Simulation summary

[HSE] ordered In0.5Ga0.5Te, sheet: E_vac − E_CBM = 3.6 eV
[LDA] Ga6Te2SeS3, sheet (remark: doubtful: it includes the strain energy of another functional's geometry): mixing energy relative to isostructural Ga2TeS and Ga2SeS sheets = -3.050 meV atom⁻¹
[PET-OMat-S (machine-learned potential)] rutile-type silicon(IV) oxide: atomic volume = 8 Å3/atom; vs experimental value: volume 7.77 Å³/atom (diffraction)
[RPBE] PtNiGe2 (Pmn21), (010) surface, 16.7 Å film: density of electronic states g(E) within roughly 0.2 eV on either side of the Fermi level = 0.414 states/eV per atom
[GGA-PBE] LaCuSbO (P4/nmm): unit cell dimension a = 4.087 Å, cell parameter along the c axis = 9.992 Å, D_calc = 6.769 g/cm^3, mean NN distance = 2.511 Å, shortest interatomic distance = 2.380 Å
[HSE06@PBE] zinc blende ZnTe, (110)-oriented surface, 6.4 Å thick layer: VBM depth below vacuum = 5.7 eV; vs experimental value: ionisation energy 5.75 eV ((110) face)
[LDA] ScSbSeTe2 (R3m), sheet, 1 layer (remark: doubtful): VBM depth below vacuum = 5.3 eV
[r²SCAN] CsCl-type LiPd (Pm-3m): density of electronic states g(E) within roughly 0.2 eV on either side of the Fermi level = 0.282 states/eV per atom, average Fermi velocity = 8.669 10⁵ m/s